First-principles data

r2SCAN meta-GGA gives AlTlF4 in Cmc2_1 an E_f of -3.21 eV atom⁻¹. HSE06 hybrid DFT predicts that Tl3PS4 in C2/m has a calculated Eg^dir of 2.48 eV. Measurements on Tl3PS4 (Pnma) find a band gap of 2.0 eV (from S K emission and absorption edges, error 0.2 eV, X-ray emission and absorption). r2SCAN meta-GGA gives CrCaLiF6 in P-31c a theoretical density of 3.23 g/cc, a formation energy with respect to competing phases of -18 meV atom⁻¹ and a cohesion energy of 4.91 eV atom⁻¹. RPBE gives rock-salt SnS (compare: structure) a V0 (RPBE) of 25.87 Å3/atom and a RPBE formation energy of -0.338 eV atom⁻¹. Experimentally, it has a volume of 24.39 Å³/atom (diffraction). Experimentally, SnS (Pnma) has a formation enthalpy of -100 kJ/mol (298 K). r2SCAN+rVV10 predicts that U2O3Cl4 in P2/m has a cell volume per atom of 24.2 Å3/atom. r2SCAN+rVV10 gives SnLaI in P-3m1 a cell volume per atom of 37.1 Å3/atom. r2SCAN meta-GGA gives Hf2SiO6 in P-1 a cell volume per atom of 10.6 Å3/atom. rev-vdW-DF2 predicts that HgTl2O2 in Pbam has an E_f of -0.41 eV atom⁻¹. r2SCAN meta-GGA predicts that KCuC2N2 in C2/m has a theoretical density of 2.07 g/cc, a formation energy with respect to competing phases of 168 meV atom⁻¹ and a cohesion energy of 5.01 eV atom⁻¹. In the lab, KCuC2N2 (P21/c) shows a density of 2.38 g/cm³. r2SCAN meta-GGA predicts that NiMgO2 in R-3m has a magnetic moment per atom of 0.00 μ_B/atom. r2SCAN meta-GGA predicts that CoNi6O8 in Immm has a largest atomic magnetic moment of 2.52 μ_B, a μ0M of 0.08 T and an energy of the lowest non-ferromagnetic order relative to the ferromagnetic state of -160 meV per magnetic atom. r2SCAN+rVV10 predicts that Li3Ru2F12 in Cmm2 has an E_f of -2.46 eV atom⁻¹. r2SCAN+U gives CrY3O6 in R-3 an E_f of -3.56 eV atom⁻¹. r2SCAN+rVV10 predicts that MoNbI8 in Cc (remark: the magnetic order is undecided) has a largest atomic magnetic moment of 1.65 μ_B, a μ0M of 0.00 T, a magnitude of the spin polarisation P at the Fermi energy of 0.0 % and an energy of the lowest non-ferromagnetic order relative to the ferromagnetic state of -3 meV per magnetic atom. r2SCAN meta-GGA gives Bi2PbMn3 in P6_3/mmc a largest atomic magnetic moment of 4.09 μ_B, a μ0M of 0.92 T, a magnitude of the spin polarisation P at the Fermi energy of 32 % and an energy of the lowest non-ferromagnetic order relative to the ferromagnetic state of 73 meV per magnetic atom. r2SCAN+rVV10 predicts that Na2PdBr4 in P21/c has a cell volume per atom of 27.0 Å3/atom. r2SCAN meta-GGA predicts that ZnPd2Ni in P4/mmm has a theoretical density of 10.46 g/cc, a cohesion energy of 3.87 eV atom⁻¹ and a DOS at the Fermi level of 0.411 per eV per atom. r2SCAN meta-GGA predicts that Pt11Ca3B4 in P6/mmm (no spin) has a cell volume per atom of 15.5 Å3/atom. r2SCAN+rVV10 gives MoCsI4 in C2/m a magnetic moment per atom of 0.00 μ_B/atom. r2SCAN meta-GGA gives PtNiNb in I4mm an E_f of -0.51 eV atom⁻¹. r2SCAN+rVV10 gives Mn2SeS in I-42d a cell volume per atom of 22.7 Å3/atom. r2SCAN meta-GGA gives RbB3O5 in Cc a calculated E_gap of 6.08 eV. r2SCAN meta-GGA predicts that TiCu4Se4 in P-43m has a magnetic moment per atom of 0.00 μ_B/atom. r2SCAN+D4 gives W3O4F10 in P1 a theoretical density of 5.42 g/cc and a formation energy with respect to competing phases of 68 meV atom⁻¹. r2SCAN meta-GGA predicts that Ni6MnH3 in R3 has a cell volume per atom of 8.2 Å3/atom. HSE06 hybrid DFT predicts that La(BrO)(CO3) in Amm2 has a calculated E_gap of 3.38 eV. PBE with spin-orbit coupling in second variation predicts that Fe2MnTa3 in P4/mmm has a PBE orbital magnetic moment of the most magnetic atom of 0.044 μ_B. r2SCAN+rVV10 gives AlRbS2 in I-42d a theoretical density of 2.83 g/cc, a formation energy with respect to competing phases of 68 meV atom⁻¹ and a cohesion energy of 4.15 eV atom⁻¹. r2SCAN meta-GGA gives Sn3Na2 in P4_132 a theoretical density of 4.55 g/cc, a cohesion energy of 2.48 eV atom⁻¹ and a DOS at the Fermi level of 0.33 per eV per atom. r2SCAN meta-GGA gives Cd3Pd4Zr in Im-3m an E_f of -0.46 eV atom⁻¹. r2SCAN+rVV10 predicts that MgPbGe2O6 in P-3 has a theoretical density of 6.35 g/cc and a cohesion energy of 5.05 eV atom⁻¹. r2SCAN meta-GGA gives MoMg2Cs4P4 in P-42m a largest atomic magnetic moment of 1.05 μ_B, a μ0M of 0.00 T and an energy of the lowest non-ferromagnetic order relative to the ferromagnetic state of -24.6 meV per magnetic atom.